First-principles data

| Formula | Symmetry | Case | Method | Remark | E<sub>form</sub> [eV/atom] | expt. |
|---|---|---|---|---|---|---|
| La2OsIrSi4 | Amm2 | - | r2SCAN meta-GGA | - | -0.9 | - |
| HgS (mercuric sulfide) | R3m | - | DFT (PBEsol) | - | -0.2 | HgS (P3121): formation enthalpy = -58.2 kJ/mol (298 K, red form) |
| ZnLuAlTe<sub>4</sub> | I-4 | - | DFT (PBEsol) | - | -0.6 | - |
| Ti<sub>3</sub>Co<sub>3</sub>GeSi<sub>2</sub> | P-6 | - | DFT (PBEsol) | - | -0.8 | - |
| perovskite KMgF3 | Pm-3m | - | PBEsol+SOC | doubtful: it includes the strain energy of another functional's geometry | -3.3 | - |
| LuNiGa<sub>5</sub> | P4/mmm | - | DFT (PBEsol) | - | -0.5 | - |
| Li2SnGeTe4 | Cm | - | SCAN+rVV10 | doubtful: it includes the strain energy of another functional's geometry | -0.5 | - |
| BaPbTi<sub>2</sub>O<sub>6</sub> | Amm2 | - | DFT (PBEsol) | - | -2.8 | - |
| Ge<sub>3</sub>S<sub>4</sub>Te<sub>2</sub> | P3m1 | - | HSE06+D3(BJ) | doubtful: it includes the strain energy of another functional's geometry | -0.2 | - |
| Ni<sub>2</sub>AuCuIn<sub>2</sub> | P3m1 | - | vdW-DF | doubtful: it includes the strain energy of another functional's geometry | 0.1 | - |
| HfInS2 | R-3m | - | mBEEF | - | -1.2 | - |
| MoCr<sub>2</sub>Ge | Ama2 | - | mBEEF | doubtful: it includes the strain energy of another functional's geometry | 0.0 | - |
| Ag5Cd4 | I4/mmm | - | PET-OMAD-S (machine-learned potential) | - | -0.1 | - |
| ordered GeSe<sub>0.75</sub>Te<sub>0.25</sub> | Pm | - | r2SCAN meta-GGA | doubtful: it includes the strain energy of another functional's geometry | -0.1 | - |
| Rh<sub>3</sub>ReAs<sub>4</sub> | Pm | - | DFT-LDA | doubtful: it includes the strain energy of another functional's geometry | -0.3 | - |
| Ce<sub>2</sub>GaAl<sub>4</sub>Si | Amm2 | - | HSE06 hybrid DFT | - | -0.5 | - |
| In<sub>2</sub>B<sub>2</sub>N<sub>3</sub>P | Imm2 | - | r2SCAN meta-GGA | - | 0.0 | - |
| CsCl-type yttrium antimonide | Pm-3m | - | LAK | - | -0.8 | YSb (Fm-3m): formation enthalpy = -249.3 kJ/mol (powder, high-temperature direct synthesis calorimetry) |
| In<sub>3</sub>AlGa<sub>2</sub>P<sub>3</sub>Sb<sub>3</sub> | P31m | P31m ordering, 33% unlike pairs | N12 | - | -0.1 | - |
| TlSbF<sub>8</sub> | Amm2 | - | r2SCAN meta-GGA | - | -2.2 | - |
| In<sub>5</sub>GaN<sub>3</sub>Sb<sub>3</sub> | Pmm2 | - | SevenNet-l3i5 (machine-learned potential) | - | 0.2 | - |
| LaFBr<sub>2</sub> | R3m | - | SevenNet-0+D3(BJ) (machine-learned potential) | - | -2.9 | - |
| Ba<sub>4</sub>Bi<sub>2</sub>S | I4/mmm | - | r2SCAN meta-GGA | - | -1.4 | - |
| LaZn<sub>2</sub>In | Fm-3m | - | r2SCAN meta-GGA | - | -0.4 | - |
| InCuFe2Se4 | I-42m | - | OFR2 | doubtful: it includes the strain energy of another functional's geometry | -0.3 | - |
| ZrNiSi | Pnma | - | DFT (PBEsol) | - | -1.0 | - |
| YRu<sub>3</sub>AlAs | P-6m2 | - | PET-OMat-S (machine-learned potential) | - | -0.4 | - |
| MnCrB8 | P2/m | - | PET-OMat-S (machine-learned potential) | - | -0.3 | - |
| Hf<sub>7</sub>Mn<sub>2</sub> | C2/m | - | PET-OMat-S (machine-learned potential) | - | -0.1 | - |
| Co2Si3 | P-4c2 | - | DFT (PBEsol) | - | -0.4 | - |
| BaAlTe2F | P4/mmm | - | DFT-LDA | - | -1.6 | - |
| TaW<sub>2</sub>S<sub>2</sub>Se<sub>4</sub> | P3m1 | - | rev-vdW-DF2 | - | -0.6 | - |